First-principles data

* KAuS (space group Cmcm): LDA (VWN) electron band mass 0.44 mₑ
* SnCuAg₂ (space group Pmm2), (010) plane strained biaxially by +2%: DFT (PBE) volume 18 Å^3/atom
* CdHgTe₂ (space group R3m), in the unit cell of PbCdTe₂: optB88-vdW calculated bandgap 0.3 eV
* Sc₂InN₃ (space group Cmc2₁), in the unit cell of InGa₂N₃: DFT (PBEsol) avg. NN distance r_NN 1.998 Å, average Sc-site bond length (4 nearest neighbors) 1.992 Å
* Zn₃SSe₂ (space group P3m1), [11̄00] axis strained uniaxially by +1%: DFT (PBEsol) lowest zone-center optical phonon frequency (negative if imaginary) 47.29 1/cm
* C15 Laves phase Pd₂Ba (space group Fd3̄m), in the unit cell of BaRh₂: DFT (PBE) bulk modulus 97 GPa
* Al₃In₃P₃Sb₂As (space group P1): DFT (PBE) DOS within ~0.4 eV of E_F 0.037 states/eV per atom, energy relative to the Pmm2 ordering -4.499 meV per atom
* Bi₄Au (space group Ccce): DFT (PBEsol) density 11.80 g cm⁻³, avg. NN distance r_NN 2.936 Å, lattice parameter a 6.613 Å, length of lattice vector b 13.04 Å, cell parameter along the c axis 6.740 Å, average Bi-site bond length (4 nearest neighbors) 3.127 Å
* cubic GeSe: DFT (r2SCAN) volume 22 Å^3/atom [lab value: GeSe (Pnma): volume = 22.57 Å³/atom (diffraction)]
* ZrGe2 (space group Cmcm): rSCAN DOS within ~0.2 eV of E_F 0.234 states/eV per atom
* InB3As4 (space group P-43m): RPBE+D3 (remark: doubtful) shear modulus (VRH average) 59.46 GPa, isotropic Young's modulus in the Voigt–Reuss–Hill (VRH) scheme 146.8 GPa, C11 156.2 GPa, C12 60.26 GPa, C44 68.64 GPa, ν_VRH 0.235
* SnSi₅ (space group I4̄m2): DFT (r2SCAN) volume 22 Å^3/atom
* AlGa₂In₃N₆ (space group P3m1): DFT (PBE) (remark: doubtful: it includes the strain energy of another functional's geometry) E_form -0.4 eV per atom
* LuF3 (space group P-3m1), at 8 GPa: GW (G₀W₀@PBE) (remark: doubtful) calculated minimum vertical band gap 7.405 eV
* L12 Ni₃Si: DFT-LDA (remark: doubtful) DOS within ~0.2 eV of E_F 0.460 states/eV per atom
* Sb₂Te₃, ultrathin sheet, +2% equibiaxial in-plane strain: DFT-LDA conduction band minimum below the vacuum level 4.8 eV
* L12 FePd₃, (001) plane strained biaxially by +2.4%: MEAM (force field) volume 14 Å^3/atom
* InScN₂ (space group R3̄m): revPBE (remark: without LO-TO splitting) maximum zone-center phonon frequency (no LO-TO splitting) 555 1/cm
* Bi₂ScLaO₆ (space group R3): SevenNet-0+D3(BJ) (machine-learned potential) E_form -2.4 eV per atom
* Tc₂ThSi₂ (space group I4/mmm): DFT (r2SCAN) (remark: doubtful: the k-mesh, or the interpolation on it, may be too coarse; without LO-TO splitting) maximum zone-center phonon frequency (no LO-TO splitting) 389 1/cm
* Mn2STe (space group P21/m), -1.6% uniaxial strain along [001]: SevenNet-0 (machine-learned potential) volume 20 Å^3/atom
* GaAlO3, sheet: DFT (PBEsol) electron band mass 0.40 mₑ
* NiAs-type MoN, [0001] axis strained uniaxially by +1%: DFT (PBEsol) (remark: without LO-TO splitting) maximum zone-center phonon frequency (no LO-TO splitting) 568 1/cm
* GeSSe (space group P3m1): DFT-LDA bulk modulus 43 GPa
* ZnHgSeTe (space group R3m): DFT (r2SCAN) (remark: without LO-TO splitting) maximum zone-center phonon frequency (no LO-TO splitting) 205 1/cm
* NiIrTi₂Si₂ (space group P2₁/m), [001] axis strained uniaxially by +0.75%: DFT (PBE) volume 14 Å^3/atom
* HgPSe₂ (space group R3̄m), P = 1 GPa: DFT (PBE) lattice parameter a 3.852 Å, cell parameter along the c axis 20.52 Å, density 7.358 g cm⁻³, avg. NN distance r_NN 2.730 Å, minimum first-shell coordination distance d_min of P 2.646 Å, longest P–X distance (X = first-shell neighbor) 2.646 Å
* TiSnPb₂O₆ (space group R3m): GW (G₀W₀@PBE) calculated bandgap 3.6 eV
* Zn₅HgS₆ (space group P3m1): DFT (PBEsol) electron band mass 0.15 mₑ
* Mo₂S₃Se (space group P3m1), [0001] axis strained uniaxially by -2%: GW (G₀W₀@PBE) (remark: doubtful) calculated minimum vertical band gap 1.794 eV
* Zn₄S₃Se (space group Pm), under uniaxial strain of +1.5% in the [001] direction, other dimensions fixed: DFT-LDA directional harmonic mean hole mass ⟨1/m_h*⟩⁻¹ 0.390 mₑ, strain energy per atom 1.745 meV per atom, tension-positive uniaxial stress 1.913 GPa
* Ge₅Si₃ (space group Pmm2): vdW-DF-cx calculated bandgap 0.5 eV